## ordered PbZr0.5Ti0.5O3 in I4mm, #107, -1% uniaxial deformation along [100]
BLYP results
calculated smallest valence-to-conduction band gap at the same k-point: 2.834 eV

## SnBiSbTe4, sheet, biaxial in-plane strain ε = -1%
HSE06@PBE results
calculated smallest valence-to-conduction band gap at the same k-point: 1.017 eV

## cubic PbTiO3 in Pm-3m
GW (G0W0 from PBE) results
calculated smallest valence-to-conduction band gap at the same k-point: 3.066 eV

## HfSnO4 in Cmmm
HSE06 results
calculated smallest valence-to-conduction band gap at the same k-point: 4.040 eV

## SrTiO3 in P4mm, #99, lattice fixed to that of BaTiO3
GW (G0W0 from LDA) results
calculated smallest valence-to-conduction band gap at the same k-point: 4.175 eV
experiment: unstrained SrTiO3 (cubic perovskite, Pm-3m): smallest direct gap 3.77 eV (single crystal, 300 K, spectroscopic ellipsometry)

## Cs2Cd3N2S in P6/mmm, #191, lattice fixed to that of Cs2Zn3N2S
LDA results
calculated smallest valence-to-conduction band gap at the same k-point: 1.455 eV

## Pb2SiN2Cl2 in C2/m, #12, pressurized to 6 GPa
HSE06@PBE results
calculated smallest valence-to-conduction band gap at the same k-point: 3.323 eV

## 1T-HfS2 in P-3m1
PBE+D3(BJ) results
calculated smallest valence-to-conduction band gap at the same k-point: 1.799 eV

## ordered InSe0.5S0.5, sheet, +4.8% uniaxial strain along the shortest lattice vector, other dimensions fixed
PBE+D3 results
calculated smallest valence-to-conduction band gap at the same k-point: 1.220 eV

## PbSi5N8 in R-3m, #166
GFN1-xTB (tight binding) results
calculated smallest valence-to-conduction band gap at the same k-point: 1.900 eV

## cubic perovskite CsPbBr3
HSE06@PBE results
calculated smallest valence-to-conduction band gap at the same k-point: 2.141 eV

## fluorite TiO2, pressurized to 6 GPa
HSE06 results
calculated smallest valence-to-conduction band gap at the same k-point: 3.401 eV
experiment: TiO2 (anatase, I41/amd) at ambient pressure: smallest direct gap 3.5 eV

## CSi5N8 in I-4, -1.5% uniaxial strain along [001], other dimensions held
GFN1-xTB (tight binding) results
calculated smallest valence-to-conduction band gap at the same k-point: 3.239 eV

## ordered W0.5Mo0.5S2 in P-6m2, #187, (0001)-plane biaxial strain: -1.5%
GFN1-xTB (tight binding) results
remark: doubtful: it relaxed to a cell whose proportions differ from the given one's by over 8%
calculated smallest valence-to-conduction band gap at the same k-point: 1.313 eV
experiment: unstrained W0.5Mo0.5S2 (alloy, 2H, P63/mmc): smallest direct gap 1.94 eV (80 K, reflectance spectroscopy)

## ordered Hf0.25Zr0.75O2 in Pmmm, #47, pressurized to 9 GPa
PBE0 results
calculated smallest valence-to-conduction band gap at the same k-point: 5.884 eV

## ordered Ga0.25Al0.75As in Cm, #8, +1.5% shear deformation between [001] and [010]
r²SCAN results
calculated smallest valence-to-conduction band gap at the same k-point: 1.431 eV
experiment: unstrained Ga0.25Al0.75As (alloy, F-43m): smallest direct gap 2.42 eV (300 K, Schottky barrier photoresponse)

## Al3NP2 in P3m1
HSE06 results
calculated smallest valence-to-conduction band gap at the same k-point: 0.868 eV

## BiTeCl in P6_3mc, #186
r2SCAN+rVV10 results
calculated smallest valence-to-conduction band gap at the same k-point: 1.514 eV
experiment: band gap 0.77 eV (an absorption edge that doping may raise slightly, at 5 K, by infrared transmission, on thin flakes)

## SnSSe in C2/m, #12
PBE+D3(BJ) results
calculated smallest valence-to-conduction band gap at the same k-point: 1.013 eV

## GeSi4C5 in I-4m2, on the lattice of SnSi4C5
PBE results
calculated smallest valence-to-conduction band gap at the same k-point: 1.647 eV

## ordered Cd0.5Zn0.5Te in P-4m2, #115
PBE0 results
calculated smallest valence-to-conduction band gap at the same k-point: 2.459 eV

## GeO2 in P6_3/mmc, #194
PBEsol results
calculated smallest valence-to-conduction band gap at the same k-point: 2.858 eV
experiment: GeO2 (rutile, P42/mnm): band gap 4.6 eV (single crystal, spectroscopic ellipsometry)

## ZrCl4 in P2/c, #13, -3.6% equibiaxial strain in (001), other strain components zero
r2SCAN+rVV10 results
calculated smallest valence-to-conduction band gap at the same k-point: 3.850 eV

## ordered Hf0.5Zr0.5GeO4 in I-4, #82, -1% uniaxial deformation along [110]
HSE06@PBE results
calculated smallest valence-to-conduction band gap at the same k-point: 6.064 eV

## Na2HCl in R-3m, #166, (0001)-plane biaxial strain: -0.8%
PBE0@PBE results
calculated smallest valence-to-conduction band gap at the same k-point: 5.960 eV

## CaFCl in P4/nmm, #129
PBE results
calculated smallest valence-to-conduction band gap at the same k-point: 5.682 eV

## Ba2TiSnO6 in Pmm2
PBEsol0 results
calculated smallest valence-to-conduction band gap at the same k-point: 4.362 eV

## RbInSn2O6 in I-42m, at 4 GPa
TPSS results
remark: doubtful: the gap is so narrow that the bands may be crossed or inverted
calculated smallest valence-to-conduction band gap at the same k-point: 0.069 eV

## ordered HfSnS3.5Se0.5 in Cm, #8
HSE06 results
calculated smallest valence-to-conduction band gap at the same k-point: 1.029 eV

## BiInSe3, sheet, biaxial in-plane strain ε = +1.5%
TPSS results
calculated smallest valence-to-conduction band gap at the same k-point: 1.532 eV

## Ga2BAs3 in P3m1, #156, +2% equibiaxial strain in (0001), other strain components zero
HSE06 results
calculated smallest valence-to-conduction band gap at the same k-point: 0.417 eV

## LaNbO4 in P-4m2, #115
WC results
calculated smallest valence-to-conduction band gap at the same k-point: 2.047 eV
experiment: LaNbO4 (monoclinic fergusonite, C2/c): band gap 4.35 eV (powder, UV-vis diffuse reflectance)